According to DFT-r2SCAN, monoclinic Au2InSb (P21/m, no. 11) (P21/m configuration, 60% heteroatomic pairs) has a V/N of 22 Å³ per atom.
According to DFT-PBEsol, CsSrBi (P4/nmm) has a V/N of 48 Å³ per atom.
According to r2SCAN+rVV10, trigonal Hf3SnS5Se3 (P3m1, no. 156) has a V/N of 24 Å³ per atom.
According to DFT (LDA), cubic Pd3Al (Fm-3m, no. 225) has a V/N of 14 Å³ per atom.
According to DFT-PBEsol, monoclinic Cd2Sn2SiO8 (C2/m, no. 12) has a V/N of 13 Å³ per atom.
According to DFT-HSE06, In5AlN6 (Pm) has a V/N of 15 Å³ per atom.
According to MACE-MPA-0 (machine-learned potential), rhombohedral NiMoF6 (R-3, no. 148) has a V/N of 14 Å³ per atom.
At the HSE06+D3 level, Si2H6Cl5SeTa (Cmc21) shows a V/N of 21 Å³ per atom.
According to DFT-PBEsol, ReRu3Co2 (Amm2) has a V/N of 12 Å³ per atom.
According to DFT-PBEsol, orthorhombic MoRuSi (Pnma, no. 62) has a V/N of 14 Å³ per atom.
According to DFT-PBEsol, Rb2SCl4Br2 (I4/mmm) has a V/N of 28 Å³ per atom.
According to HSE06+D3, triclinic C10H6Te2 (P-1, no. 2) has a V/N of 13 Å³ per atom. Experiment gives C10H6Te2 (P-1) a volume of 13.11 Å³/atom (298 K, diffraction).